Simulation summary

Crystal & Space group & System & Theory & Remark & Result & expt. \\
\hline
ScZnInO$_4$ & #160 & (0001) in-plane biaxial strain of +1% & GGA-PBE & - & cell volume per atom 13.2 A^3/atom & - \\
hcp Cu & - & +2.4% (11$\bar{2}$0) biaxial strain, out-of-plane dimension fixed & GGA-PBEsol & - & average distance from each atom to its closest neighbor 2.524 Å; smallest first-neighbour distance of copper 2.524 Å; longest Cu bond length in the first coordination shell 2.575 Å & - \\
B2 NbRu & - & - & PET-OMat-S (machine-learned potential) & - & cell volume per atom 16.1 A^3/atom & volume 16.14 Å³/atom (diffraction) \\
CaLaLi4Ge4 & C2/m & - & GGA-PBE & - & average nearest-neighbor distance at the 4-coordinate Li site 2.671 Å & - \\
SnSe2 & - & sheet, -1.2% biaxial strain in its plane & revPBE & - & valence band maximum below the vacuum level 5.91 eV & - \\
PbHg$_3$Se$_2$Te$_2$ & #6 & - & SCAN & doubtful: it includes the strain energy of another functional's geometry & formation energy from the elements -0.19 eV per atom & - \\
wolframite-type MnMoO$_4$ & - & - & r2SCAN meta-GGA & - & computed k-mesh bandgap (can be wider than the actual bandgap, values under 0.1 eV given as 0) 1.55 eV & - \\
cubic NbC & - & - & optB88-vdW & - & near-Fermi-level density of states (DOS, window half-width ≈ 0.2 eV) 0.382 states/eV per atom; average band velocity magnitude at E$_F$ 7.784 10⁵ m/s & - \\